{"formula": "triclinic Na2H4NiSe2O10", "sg": "P-1", "case": "+1% biaxial strain in the (100) plane", "xc": "DFT (PBE)", "lattice constant a [Å]": 5.561, "unit cell dimension b [Å]": 6.068, "lattice constant c [Å]": 7.399, "ρ_calc [g/cm^3]": 3.292, "mean NN distance [Å]": 1.558, "minimum distance from Se to its nearest neighbors [Å]": 1.653, "experiment": "Na2H4NiSe2O10 (P-1): a = 5.912, b = 7.182, c = 5.511 Å (structure determination, on the paper's own axes)"}
{"formula": "GaBNSb", "sg": "R3m", "case": "at 9 GPa", "xc": "DFT (PBEsol)", "N(E) within ~0.2 eV of E_F [states/eV per atom]": 0.145}
{"formula": "cubic perovskite cesium lead fluoride", "case": "+1% uniaxial strain along [001], other dimensions held", "xc": "DFT (PBEsol)", "lowest ω_opt(Γ) (< 0 if imaginary) [cm^-1]": -77.26}
{"formula": "rhombohedral Ga2TeSe", "sg": "R3m", "case": "-1.2% biaxial strain in the (0001) plane", "xc": "r²SCAN+D3(BJ)", "volume [Å3/atom]": 27.0}
{"formula": "orthorhombic Cs2Te3", "sg": "Cmc2_1", "case": "+2.25% shear strain between [100] and [010]", "xc": "LAK", "calculated lowest direct band-gap energy E_dir [eV]": 1.008}
{"formula": "SnSb2Te4", "case": "two-dimensional (2D) nanosheet, +0.75% biaxial strain in its plane", "xc": "revPBE+D3", "harmonic mean of the directional hole effective masses [m0]": 0.515}
{"formula": "In3Ga2AlP6", "sg": "Cm", "xc": "r²SCAN+D3(BJ)", "electron effective mass [m0]": 0.24}
{"formula": "rhombohedral HfLiTeSe", "sg": "R3m", "case": "at 8 GPa", "xc": "DFT (PBE)", "volume [Å3/atom]": 20.0}
{"formula": "copper", "xc": "DFT (r2SCAN)", "volume [Å3/atom]": 11.6, "experiment": "volume 11.60 Å³/atom (diffraction)"}
{"formula": "W2MoS3Se3", "case": "two-dimensional (2D) nanosheet", "xc": "DFT (PBE)", "remark": "doubtful", "IP [eV]": 5.33}
{"formula": "HfTaTe4", "case": "two-dimensional (2D) nanosheet, +1% biaxial strain in its plane", "xc": "vdW-DF2", "N(E) within ~0.2 eV of E_F [states/eV per atom]": 0.527}
{"formula": "monoclinic LaHO2", "sg": "P2_1/m", "case": "-1.5% biaxial strain in the (001) plane", "xc": "DFT (r2SCAN)", "distance from hydrogen to the furthest atom in its first coordination sphere [Å]": 0.967, "strain perpendicular to the (001) plane [%]": 1.232}
{"formula": "wurtzite indium arsenide", "xc": "DFT (PBEsol)", "remark": "without LO-TO splitting", "highest phonon wavenumber at q = 0 (without LO–TO splitting) [cm^-1]": 213, "experiment": "InAs (P63mc): highest zone-centre phonon 217.2 cm⁻¹ (nanostructure, 78 K, Raman scattering)"}
{"formula": "rhombohedral yttrium orthoaluminate", "sg": "R32", "xc": "SevenNet-0 (machine-learned potential)", "bulk modulus [GPa]": 166, "experiment": "YAlO3 (GdFeO3-type perovskite, Pnma): bulk modulus 192 GPa (isothermal, from high-pressure compression)"}
{"formula": "orthorhombic As4S4TeSe", "sg": "Imm2", "case": "-3% uniaxial strain along [100]", "xc": "r²SCAN+D3(BJ)", "volume [Å3/atom]": 27.4}
{"formula": "hexagonal MoSn2", "sg": "P6_222", "case": "+0.8% biaxial strain in the (0001) plane", "xc": "DFT (PBE)", "strain energy [meV per atom]": 1.737, "mean in-plane stress (negative in compression) [GPa]": 1.729}
{"formula": "trigonal RuCoNiSi6", "sg": "P3m1", "case": "-0.75% biaxial strain in the (0001) plane", "xc": "DFT (LDA)", "remark": "doubtful", "strain perpendicular to the (0001) plane [%]": 0.701}
{"formula": "α-cesium chloride", "sg": "Pm-3m", "xc": "DFT (PBE)", "volume [Å3/atom]": 37.2, "experiment": "volume 35.04 Å³/atom (diffraction)"}
{"formula": "trigonal AuCuSn2", "sg": "P-3m1", "case": "-3.6% uniaxial strain along [0001]", "xc": "DFT (PBEsol)", "remark": "doubtful", "strain energy [meV per atom]": 13.72}
{"formula": "monoclinic Ti2TaNbW4", "sg": "P2/m", "case": "+0.75% uniaxial strain along [100]", "xc": "DFT (PBEsol)", "N(E) within ~0.2 eV of E_F [states/eV per atom]": 1.139, "strain energy [meV per atom]": 0.458, "tension-positive uniaxial stress [GPa]": 1.504}
{"formula": "orthorhombic vanadium monoselenide", "sg": "Cmcm", "xc": "DFT (r2SCAN)", "maximum local spin moment [Bohr magnetons]": 2.390}
{"formula": "SiGe", "sg": "Cm", "case": "+3% uniaxial strain along [100], other dimensions held", "xc": "revTPSS", "calculated energy band gap [eV]": 0.16, "experiment": "Si0.5Ge0.5 (alloy, amorphous): optical gap 1.43 eV (film, hydrogenated a-Si,Ge:H, about 50 at.% Ge, magnetron sputtered, Tauc plot)"}
{"formula": "niobium", "xc": "DFT (LDA)", "N(E) within ~0.2 eV of E_F [states/eV per atom]": 1.497, "average electron speed at the Fermi level [10⁵ m/s]": 5.691}
{"formula": "tetragonal Pb2ZrSnO6", "sg": "P4mm", "case": "+0.5% biaxial strain in the (110) plane", "xc": "DFT (PBEsol)", "lattice constant a [Å]": 4.123, "lattice constant c [Å]": 8.335, "ρ_calc [g/cm^3]": 8.442, "mean NN distance [Å]": 2.144, "minimum distance from Pb to its nearest neighbors [Å]": 2.541, "distance from lead to the furthest atom in its first coordination sphere [Å]": 2.580}
{"formula": "monoclinic InGa3Al4N8", "sg": "Cm", "case": "+1.5% uniaxial strain along [001]", "xc": "DFT (r2SCAN)", "distance from nitrogen to the furthest atom in its first coordination sphere [Å]": 2.134, "average Poisson strain [%]": -0.375}
{"formula": "FeSi-type ruthenium monosilicide", "xc": "DFT (PBE)", "calculated energy band gap [eV]": 0.22, "experiment": "band gap 0.26 eV (electrical transport)"}
{"formula": "cubic Co3NiSi8", "sg": "Pm-3m", "case": "+2.4% uniaxial strain along [001], other dimensions held", "xc": "DFT (PBEsol)", "calculated energy band gap [eV]": 0.00}
{"formula": "HgO", "sg": "P3221", "case": "+1.5% uniaxial strain along [1-100], other dimensions held", "xc": "r²SCAN+D3(BJ)-ATM", "static dielectric constant": 9.9, "experiment": "unstrained HgO (red, Pnma): static permittivity 12.6 (298 K, at 100 kHz)"}
{"formula": "TiNbRu4Al2", "sg": "R-3m", "xc": "DFT (r2SCAN)", "N(E) within ~0.2 eV of E_F [states/eV per atom]": 0.543}
{"formula": "monoclinic IrCoGeSi", "sg": "P2_1", "xc": "DFT (r2SCAN)", "lattice constant a [Å]": 4.592, "unit cell dimension b [Å]": 4.723, "lattice constant c [Å]": 4.757, "ρ_calc [g/cm^3]": 11.33, "mean NN distance [Å]": 2.321, "conventional unit-cell parameter β [deg]": 91.25}
{"formula": "Fe", "sg": "I4/mmm", "case": "-1% biaxial strain in the (100) plane", "xc": "PET-OMat-S (machine-learned potential)", "remark": "doubtful", "strain energy [meV per atom]": 2.320, "mean in-plane stress (negative in compression) [GPa]": -4.073}
{"formula": "monoclinic CoPt3Ge4", "sg": "Pm", "case": "+1.5% biaxial strain in the (001) plane", "xc": "DFT (PBE)", "lattice constant a [Å]": 5.693, "unit cell dimension b [Å]": 3.737, "lattice constant c [Å]": 6.065, "ρ_calc [g/cm^3]": 12.03, "mean NN distance [Å]": 2.461, "minimum distance from Ge to its nearest neighbors [Å]": 2.423}